{"compound": "Fe1 Pd4", "space_group": "I4/m", "method": "r2SCAN", "atomic volume [Å³/atom]": 14.5}
{"compound": "Bi2 O7 Pt2", "space_group": "Fd-3m", "expt.": "volume = 12.68 Å³/atom (diffraction)", "method": "r2SCAN", "atomic volume [Å³/atom]": 12.9}
{"compound": "Al1 Fe7", "space_group": "Im-3m", "method": "r2SCAN", "atomic volume [Å³/atom]": 11.9}
{"compound": "Cr1 Cs1 O7 V2", "space_group": "P2/c", "method": "r2SCAN", "atomic volume [Å³/atom]": 13.3}
{"compound": "Sc3 Te1", "space_group": "Cmcm", "method": "r2SCAN", "atomic volume [Å³/atom]": 23.7}
{"compound": "vacancy-ordered double perovskite Cs2SnI6", "expt.": "volume = 43.67 Å³/atom (293 K, diffraction)", "method": "r²SCAN+rVV10", "atomic volume [Å³/atom]": 43.5}
{"compound": "cubic antiperovskite Sr3AsN", "method": "r2SCAN", "atomic volume [Å³/atom]": 26.3}
{"compound": "C6H4P4N2F8", "space_group": "P-1", "expt.": "volume = 14.15 Å³/atom (100 K, diffraction)", "method": "r²SCAN+D4", "atomic volume [Å³/atom]": 13.5}
{"compound": "PtSnS", "space_group": "P213", "method": "HSE06", "atomic volume [Å³/atom]": 19.2}
{"compound": "KNaCdO2", "space_group": "C2/c", "method": "r2SCAN", "atomic volume [Å³/atom]": 17.1}
{"compound": "Al2 Bi2 Ho5", "space_group": "Cmce", "method": "r²SCAN+rVV10", "atomic volume [Å³/atom]": 27.2}
{"compound": "GdCoGa5", "space_group": "P4/mmm", "method": "r2SCAN", "atomic volume [Å³/atom]": 17.1}
{"compound": "C1 F5 N1 S2", "space_group": "P-1", "expt.": "volume = 15.72 Å³/atom (diffraction)", "method": "r²SCAN+rVV10", "atomic volume [Å³/atom]": 14.4}
{"compound": "GdNi4B", "space_group": "P6/mmm", "method": "r2SCAN", "atomic volume [Å³/atom]": 12.3}
{"compound": "Co1 O8 W2 Y1", "space_group": "P-1", "method": "r²SCAN+U", "atomic volume [Å³/atom]": 11.7}
{"compound": "C40 TaSi2", "space_group": "P6422", "expt.": "volume = 14.47 Å³/atom (diffraction)", "method": "r2SCAN", "atomic volume [Å³/atom]": 14.4}
{"compound": "Ag2CdSnTe4", "space_group": "I-42m", "method": "r²SCAN+rVV10", "atomic volume [Å³/atom]": 33.4}
{"compound": "Ba8 Cu1 Mo3 O24 Y4", "space_group": "I4/mmm", "method": "r²SCAN+U+rVV10", "atomic volume [Å³/atom]": 14.8}
{"compound": "Eu1 O6 Sr2 Ta1", "space_group": "R-3", "method": "r2SCAN", "atomic volume [Å³/atom]": 14.5}
{"compound": "Cd1 Hf1", "space_group": "P4/nmm", "method": "r²SCAN+rVV10", "atomic volume [Å³/atom]": 20.9}
{"compound": "As2 Cd1 Sr2", "space_group": "Cmc21", "expt.": "volume = 28.52 Å³/atom (150 K, diffraction)", "method": "HSE06+D3", "atomic volume [Å³/atom]": 27.2}
{"compound": "B4 O14 Se1 Sr5", "space_group": "P4/mnc", "method": "r2SCAN", "atomic volume [Å³/atom]": 12.2}
{"compound": "Pd15 Sn4 V1", "space_group": "P4/mmm", "method": "r2SCAN", "atomic volume [Å³/atom]": 15.7}
{"compound": "Co4 Fe1 Ga2 V1", "space_group": "R-3m", "method": "r2SCAN", "atomic volume [Å³/atom]": 11.7}
{"compound": "Cu2 K1 S4 Ta1", "space_group": "Ama2", "method": "r²SCANh", "atomic volume [Å³/atom]": 23.8}
{"compound": "O4 Ti2 V1", "space_group": "Imma", "method": "HSEsol", "atomic volume [Å³/atom]": 10.8}
{"compound": "N6 Nb2 Pm3", "space_group": "I4/mmm", "method": "r2SCAN", "atomic volume [Å³/atom]": 14.5}
{"compound": "Ca1 F6 Ge1", "space_group": "R-3", "method": "r2SCAN", "atomic volume [Å³/atom]": 14.3}
{"compound": "Se4 Si1 Te4 V4", "space_group": "F-43m", "method": "r2SCAN", "atomic volume [Å³/atom]": 24.8}
{"compound": "H1 O8 V3", "space_group": "P21/m", "method": "r²SCAN+rVV10", "atomic volume [Å³/atom]": 10.9}
{"compound": "Al1 Mg2 Sc1", "space_group": "F-43m", "method": "r2SCAN", "atomic volume [Å³/atom]": 20.3}
{"compound": "Nb1 Ni1 V1", "space_group": "Amm2", "method": "r2SCAN", "atomic volume [Å³/atom]": 13.8}